Simulation summary

Y2Ir2Co [Immm], under 15 GPa pressure; PBEsol; net spin moment 0.17 μ_B/atom
Sr2FeTaO6 [P4/mmm]; mBEEF (remark: doubtful: the k-mesh, or the interpolation on it, may be too coarse); highest spin moment of any atom 4.013 Bohr magnetons
Mg3YTe4 [Cmmm], +2% equibiaxial strain in (001); r2SCAN; mean density of states in a window of roughly ±0.2 eV centred on E_F 0.362 states/eV per atom; energy difference ΔE with respect to the unstrained lattice 6.207 meV/atom; average in-plane normal stress (+ tensile, − compressive) 1.793 GPa
stannite Cu2ZnSiTe4, +1.6% equibiaxial strain in (001); GLLB-SC; calculated direct gap E_g,dir 0.859 eV; vs lab value: unstrained Cu2ZnSiTe4 (stannite, I-42m): band gap 1.47 eV (300 K, direct)
Ti4TaGe5 [P4/mmm]; MVS; calculated band gap 0.00 eV
Rb2SeBr6 [Fm-3m], on the lattice of Rb2SeCl6; HSE06; incompressibility 28 GPa
alpha-CuGaO2, -0.75% uniaxial deformation along [11-20]; PBEsol; atomic volume 10.9 Å³ per atom; vs lab value: unstrained CuGaO2 (R-3m): volume 11.32 Å³/atom (diffraction)
GeSi2C2 [R3m]; rev-vdW-DF2; formation energy per atom 0.15 eV/atom
V5W2Cr [I4/mmm]; PBEsol; atomic volume 13.4 Å³ per atom
ordered CdSe0.2Te0.8 [I-4m2]; CAM-B3LYP; softest optical mode frequency at q = 0 (negative if unstable) 34.32 cm-1
Lu2CN2O2 [P63/mmc], at the lattice parameters of In2CN2O2; r2SCAN; calculated direct gap E_g,dir 4.504 eV
Nb2V2S5Se3 [P3m1], under 3 GPa pressure; rev-vdW-DF2; calculated band gap 0.00 eV
Ba2CuAs2 [Cmc21]; PET-OMat-S (machine-learned potential); shear modulus (VRH average) 15.08 GPa; isotropic Young's modulus in the Voigt–Reuss–Hill (VRH) scheme 39.34 GPa; Hill-averaged Poisson ratio 0.305; polycrystalline longitudinal sound velocity 3.261 km/s; polycrystalline shear wave velocity 1.729 km/s; Debye temperature from elastic constants 180.9 K
NbTa3C2 [C2/m], -1.5% biaxial strain in the (001) plane; MACE-MPA-0 (machine-learned potential); energy difference ΔE with respect to the unstrained lattice 10.75 meV/atom; average in-plane normal stress (+ tensile, − compressive) -8.507 GPa
Sc3Sb2Se [Immm]; r2SCAN; unit cell dimension a 4.049 Å; unit-cell parameter b 5.773 Å; lattice constant c 12.21 Å; D_calc 5.324 g/cc; mean nearest-neighbour distance 2.848 Å
PbSiO3 [Pmmn]; rev-vdW-DF2; CBM effective mass 0.45 m_e
MgHgZn2S3Se [Cm]; HSE06; formation energy per atom -0.91 eV/atom
CrCo5 [P4/mmm]; MACE-MPA-0 (machine-learned potential); shear modulus (VRH average) 102.1 GPa; isotropic Young's modulus in the Voigt–Reuss–Hill (VRH) scheme 263.8 GPa; second-order elastic constant C11 375.7 GPa; second-order elastic constant C12 94.80 GPa; second-order elastic constant C13 165.2 GPa; second-order elastic constant C33 296.8 GPa
BaSrTi2O6 [P4/mmm]; PBEsol+U; CBM effective mass 0.60 m_e
Co3Ni5B8 [Cm]; r2SCAN; D_calc 7.413 g/cc; mean nearest-neighbour distance 1.941 Å; unit cell dimension a 7.784 Å; unit-cell parameter b 5.932 Å; lattice constant c 5.402 Å; angle β between the conventional lattice vectors a and c 90.19 degrees
MoTi3NiSi7 [Pmm2]; r2SCAN; formation energy per atom -0.12 eV/atom
YGe2TaO8 [I-4m2], +3% uniaxial deformation along [001]; PBEsol; unit cell dimension a 6.714 Å; lattice constant c 6.422 Å; D_calc 6.231 g/cc; mean nearest-neighbour distance 1.840 Å; shortest center-to-vertex distance in the Y coordination polyhedron 2.191 Å; maximum first-shell bond length around yttrium 2.424 Å
Ca2CoZn2 [Immm]; PBEsol; D_calc 4.380 g/cc; mean nearest-neighbour distance 2.670 Å; unit cell dimension a 4.053 Å; unit-cell parameter b 5.538 Å; lattice constant c 9.117 Å; mean Co-site bond distance (CN = 4) 2.407 Å
Pb4CdS2Se3 [R-3m], at the lattice parameters of Pb4MgS2Se3; AM05+U; hole effective mass m_h* harmonically averaged over directions 0.181 m_e
NbAl8 [I4/mmm]; MS2; mean density of states in a window of roughly ±0.2 eV centred on E_F 0.577 states/eV per atom
Pb3S2Br2 [C2/m]; PBEsol; unit cell dimension a 13.84 Å; unit-cell parameter b 4.176 Å; lattice constant c 7.836 Å; D_calc 6.308 g/cc; mean nearest-neighbour distance 2.862 Å; angle β between the conventional lattice vectors a and c 100.6 degrees
MgLa2MnO6 [R-3]; vdW-DF-cx; net spin moment 0.30 μ_B/atom
Sr2PtCoSi2 [P-4m2], -0.8% equibiaxial strain in (001); PBEsol; atomic volume 22.5 Å³ per atom
Si4Ge3Sn [Amm2], at 1 GPa; HSE06; atomic volume 22.5 Å³ per atom
Sc4Co2Cu [R-3m]; LDA; calculated band gap 0.00 eV
La3Cr2N6 [I4/mmm], antiferromagnetic order between adjacent (100) planes; r2SCAN; atomic volume 13.5 Å³ per atom
CrMnAs2 [Pmn21], +0.5% equibiaxial strain in (100); MACE-MPA-0 (machine-learned potential); energy difference ΔE with respect to the unstrained lattice 0.348 meV/atom; average in-plane normal stress (+ tensile, − compressive) 0.704 GPa